DFT results

Measurements on Zn3In2O6 (lamellar, wurtzite-type ZnO slabs interspersed with InO3 lamella, R-3m) find a band gap of 2.6 eV. Zn$_{3}$In$_{2}$O$_{6}$ (R3m) was studied in DD-r²SCANH, where its computed direct band gap equals 3.041 eV.
Within DFT (r2SCAN), Cd$_{2}$HgZnS$_{4}$ (R3m) is found to have a computed direct band gap of 0.981 eV.
Within evGW@r²SCAN, SO3 (P21/c) (+3% biaxial strain in the (010) plane, other dimensions held) is found to have a computed direct band gap of 10.51 eV.
NbGaF$_{6}$ (P312) was studied in HSE03, where its computed direct band gap equals 3.960 eV.
Within hybrid DFT (HSE06), BaAgBSe$_{3}$ (C2/m) (under 6 GPa) is found to have a computed direct band gap of 1.596 eV.
AlB$_{2}$P$_{2}$As (Imm2) (under 2.5 GPa) was studied in hybrid DFT (HSE06), where its computed direct band gap equals 1.001 eV.
In$_{2}$AlAs$_{2}$P (Cm) was studied in DFT (r2SCAN), where its computed direct band gap equals 1.131 eV.
When GaSe (P63mc) is measured, the band gap is 2.3 eV (film, 3 layers, 77 K, scanning tunnelling spectroscopy). Within DFT (LDA), δ-gallium(II) selenide (P6$_{3}$mc) (+1% strain applied along the [11-20] axis) is found to have a computed direct band gap of 0.649 eV.
GaSbSe4 (P-42c) was studied in HSE06+D3, where its computed direct band gap equals 2.375 eV.
Within DFT (r2SCAN), Cd$_{3}$ZnS$_{2}$Te$_{2}$ (P3m1) (under 4.5 GPa) is found to have a computed direct band gap of 0.610 eV.
Within DFT (r2SCAN), Mg$_{3}$BN$_{3}$ (magnesium boron nitride) (P4/mmm) (+1.2% strain applied along the [110] axis) is found to have a computed direct band gap of 0.765 eV.
InAl$_{3}$Sb$_{2}$P$_{2}$ (P3m1) (+1.5% strain along the [1-100] axis, no transverse cell relaxation) was studied in DD-RSH-CAM, where its computed direct band gap equals 0.679 eV.
MgHg$_{4}$S$_{4}$Se (R3m) ((0001) in-plane biaxial strain of +0.8%) was studied in HISS, where its computed direct band gap equals 1.179 eV, its total energy per atom referenced to zero strain equals 1.085 meV atom⁻¹ and its mean in-plane stress (negative in compression) equals 0.854 GPa.
Within hybrid DFT (HSE06), SrAsPN$_{4}$ (Cc) is found to have a computed direct band gap of 4.629 eV.
Measurements on In2S3 (β, tetragonal, spinel type, I41/amd) find a smallest direct gap of 2.03 eV. Within DFT (r2SCAN), In2S3 (C2/m) is found to have a computed direct band gap of 1.387 eV.
In experiments on LaPO4 (P21/c), the band gap is 8.7 eV. Within DD-RSH-CAM, LaPO$_{4}$ (lanthanum orthophosphate) (I4$_{1}$/a) is found to have a computed direct band gap of 8.959 eV.
Within hybrid DFT (HSE06), MgSnSe$_{2}$ (P-3m1) (in the unit cell of MgGeSe$_{2}$) is found to have a computed direct band gap of 0.616 eV.
Within PBE0, CdSiN$_{2}$ (I-42d) (-2.25% biaxial (001) strain at constant perpendicular cell length) is found to have a computed direct band gap of 4.628 eV.
Within r²SCAN0, KGaGe (P6$_{3}$/mmc) is found to have a computed direct band gap of 1.784 eV.
Mg6NPSb2 (Fm-3m) was studied in hybrid DFT (HSE06), where its computed direct band gap equals 1.227 eV and its reciprocal of the direction-averaged inverse hole effective mass equals 0.197 m₀.
ZrTi2Se6 (R-3) (+1.5% biaxial strain in the (0001) plane) was studied in HSE06+D3(BJ) (remark: doubtful: the gap is so narrow that the bands may be crossed or inverted), where its computed direct band gap equals 0.724 eV.
Within LC-ωPBE+SOC, Cd$_{2}$Zn$_{5}$STe$_{6}$ (R3m) is found to have a computed direct band gap of 5.154 eV.
Within HISS, Rb2OsO2F4 (C2/m) (+1.5% shear strain between [010] and [100]) is found to have a computed direct band gap of 4.196 eV.
Within hybrid DFT (HSE06), Ca$_{2}$TiO$_{4}$ (I4/mmm) (in the unit cell of Ca$_{2}$SiO$_{4}$) is found to have a computed direct band gap of 4.032 eV.